* BiSb3Se2Te4 (space group Cm, monoclinic), (010) surface plane, 6.3 Å thick film: r²SCAN+D4 ionisation energy 4.83 eV
* Al5GaN6, (10-10) surface slab, t_film ≈ 9 Å, surface ∥ parent {11-20}_hex: optB88-vdW ionisation energy 6.01 eV
* Al3In2GaTe2Se4, sheet: LDA (remark: doubtful) ionisation energy 6.02 eV
* Al2NP (space group P3m1), (11-20) surface, 7.0 Å film: r²SCAN ionisation energy 5.48 eV
* MgCrO4 (space group I41/amd), (110) surface, 4.7 Å film: GGA-PBEsol (remark: doubtful) ionisation energy 7.64 eV
* Ga2BAs3 (space group P3m1), (11-20) surface, 3.9 Å film: GGA-PBE ionisation energy 5.43 eV
* MgZnO2 (space group Cm, monoclinic), (010) surface plane, 5.0 Å thick film: HSE06@PBE ionisation energy 7.07 eV
* thortveitite-type cadmium pyrovanadate, (110) surface plane, 5.5 Å thick film: GGA-PBE ionisation energy 7.25 eV
* BaAg2SnS4 (space group I222), (010) surface, 3.6 Å film: WC ionisation energy 5.89 eV
* HfSSe, neutral S-on-Se antisite in a sheet, 36 atoms per supercell: r²SCAN ionisation energy 6.21 eV
* HfVSi4 (space group Amm2, orthorhombic), (010) surface plane, 7.1 Å thick film: GGA-PBE ionisation energy 4.57 eV
* KAlF4 (space group I-4m2), (100) surface, 11.0 Å film: r²SCAN+rVV10 ionisation energy 9.29 eV
* Al2PAs (space group R3m, rhombohedral), (11-20) surface plane, 15.8 Å thick film: LDA ionisation energy 5.65 eV
* 3R-MoS2 (space group R3m), sheet, 3 layers: GGA-PBEsol (remark: doubtful) ionisation energy 5.20 eV; vs observed: MoS2 (2H monolayer, P63/mmc): ionisation energy 6.02 eV (monolayer, UPS)
* wurtzite-derived magnesium germanium nitride, (010) surface plane, 10.0 Å thick film: LDA ionisation energy 5.79 eV
* indium monotelluride (InTe) (space group C2/m, monoclinic), (110) surface plane, 16.6 Å thick film: r²SCAN ionisation energy 5.35 eV
* WSTe (space group R3m, rhombohedral), ultrathin sheet, layer number N = 1: optB86b-vdW (remark: doubtful) ionisation energy 5.91 eV
* AsP (space group C2, monoclinic), ultrathin sheet, layer number N = 1: r²SCAN+D3(BJ) ionisation energy 4.75 eV
* BaClBr (space group P4/nmm, tetragonal), (100) surface plane, 7.4 Å thick film: SCAN ionisation energy 7.43 eV
* Mo3Se5Te (space group Cm, monoclinic), ultrathin sheet, layer number N = 1: r²SCAN (remark: doubtful) ionisation energy 5.25 eV
* MgZnSe2 (space group R3m, rhombohedral), (11-20) surface plane, 4.1 Å thick film: r²SCAN ionisation energy 6.39 eV
* rhombohedral lanthanum gallate (space group R-3c, rhombohedral), (11-20) surface plane, 11.1 Å thick film: GGA-PBEsol ionisation energy 6.29 eV
* GaAlN2 (space group P3m1, trigonal), (11-20) surface plane, 4.7 Å thick film: HSE06@PBE ionisation energy 6.32 eV
* Mg3P2 (space group Pn-3m), (111) surface, 10.4 Å film: PBE0@PBE ionisation energy 5.00 eV